[r2SCAN+D3(BJ)] tetragonal Cs3AuI2 (space group I4/mmm): effective mass of electrons = 0.57 m0
[GGA-PBEsol] orthorhombic Zn2SbN3 (space group Cmc2_1), on the lattice of Zn2PN3: computed Eg^dir = 0.738 eV [observed: Zn2SbN3 (alloy, P63mc): band gap 1.55 eV (film, 4.25 K, near-band-edge photoluminescence)]